Computed values

r²SCAN+U predicts that NaCoF$_{6}$ (space group R-3m, #166) has a ρ of 3.41 g/cm³ and a ΔE vs. competing phases of 16 meV atom⁻¹. r²SCAN predicts that Nb3Ir3Ga2As (space group I-4m2) has an average volume per atom of 18.0 Å³ per atom. HSE06 gives M'-type YTaO$_{4}$ a calculated E$_{g}$ (direct) of 6.15 eV, a ρ of 7.53 g/cm³ and a ΔE vs. competing phases of -61 meV atom⁻¹. In experiments on YTaO4 (C2/c), the optical gap is 5.0 eV (single crystal, absorption edge from Tauc plots of polarized transmittance). In experiments on YTaO4 (M' monoclinic, P2/c), the density is 7.55 g/cm³ (lightly doped phosphor). r²SCAN+rVV10 gives PbU$_{2}$O$_{4}$Br$_{4}$ (space group C2/m, #12) a magnetization M of 0.00 μ_B/atom. r²SCAN+U predicts that YMnFeO$_{4}$ (space group P2/m, #10) has a highest magnetic moment on any atom of 3.99 Bohr magnetons, a saturation magnetization of 0.00 T and an energy advantage of parallel spin alignment over the best alternative arrangement of -140 meV per magnetic atom. r²SCAN gives Eu$_{4}$Ti$_{3}$O$_{10}$ (space group I4/mmm, #139) a ΔH$_{f}$ of -3.42 eV atom⁻¹. HSE06 predicts that monoclinic KClO$_{3}$ has a calculated energy gap of 7.35 eV. Experiment gives it a band gap of 8.0 eV (reflection and photoemission yield spectra). r²SCAN gives CuFeTeS (space group I2$_{1}$2$_{1}$2$_{1}$, #24) a magnetization M of 0.00 μ_B/atom. HSE06 predicts that orthorhombic SrHfO$_{3}$ (space group Pnma, #62) has a calculated energy gap of 5.86 eV. In the lab, SrHfO3 (Pnma) shows a band gap of 6.1 eV (film, spectroscopic ellipsometry). r²SCAN+U gives Fe2F5·2H2O (space group Imma) an average volume per atom of 10.4 Å³ per atom. Measurements on it find a volume of 10.36 Å³/atom (diffraction). GW (G₀W₀@r²SCAN) gives Ca2AlAsS2 (space group R3m) (start: r²SCAN) a calculated energy gap of 2.67 eV. PBE predicts that LiBaAs (space group P6$_{3}$/mmc, #194) has a ρ of 4.41 g/cm³ and a cohesive energy per atom of 3.16 eV atom⁻¹. r²SCAN+U gives NaMo$_{2}$F$_{6}$ (space group Cmme, #67) a magnetization M of 0.03 μ_B/atom. r²SCAN gives EuTiBO$_{5}$ (space group C2/c, #15) (remark: the magnetic order is undecided) a highest magnetic moment on any atom of 5.93 Bohr magnetons, a saturation magnetization of 0.83 T and an energy advantage of parallel spin alignment over the best alternative arrangement of 1 meV per magnetic atom. PBE gives Eu3O3Br2 (space group R-3m) a highest magnetic moment on any atom of 6.24 Bohr magnetons, a saturation magnetization of 1.26 T, an absolute DOS spin polarization at E$_{F}$ of 100 % and an energy advantage of parallel spin alignment over the best alternative arrangement of 1 meV per magnetic atom. r²SCAN gives LaMgGa (space group Imma, #74) (spin-paired calculation) an average volume per atom of 24.0 Å³ per atom. Experimentally, LaMgGa (P-62m) has a volume of 25.56 Å³/atom (diffraction). r²SCAN predicts that SrLaCuFeO$_{5}$ (space group Pmmm, #47) has a magnetization M of 0.00 μ_B/atom. derived from the filling of voids (a learned potential's choice of filling) predicts that MnCr$_{2}$O$_{8}$ (space group P-1, #2) (element: Li) has a Li insertion capacity of 91 mAh/g. HSE06 gives Na$_{2}$Cu$_{8}$Se$_{5}$ (space group C2, #5) a calculated energy gap of 0.95 eV. r²SCAN+U+rVV10 predicts that Cs$_{2}$MnPdBr$_{6}$ (space group Fm-3m, #225) has a highest magnetic moment on any atom of 4.37 Bohr magnetons, a saturation magnetization of 0.12 T and an energy advantage of parallel spin alignment over the best alternative arrangement of 26 meV per magnetic atom. r²SCAN predicts that CuCrSe2 (space group P63mc) has a ΔH$_{f}$ of -0.58 eV atom⁻¹. PBEsol+DMFT at 600 K with a fixed double counting gives VMnB4 (space group P6/mmm) (double counting: fixed, kelvin: 600) a magnetic-ion character at the poorer band edge in DMFT, set to 0 if gapless or if a wide band determines the gap of 0.0 %. r²SCAN+rVV10 predicts that HgZnPo$_{2}$ (space group P3$_{2}$21, #154) (spin-paired calculation) has a calculated energy gap of 0.62 eV. r²SCAN gives CuBF$_{4}$ (space group Cmcm, #63) an average volume per atom of 11.9 Å³ per atom.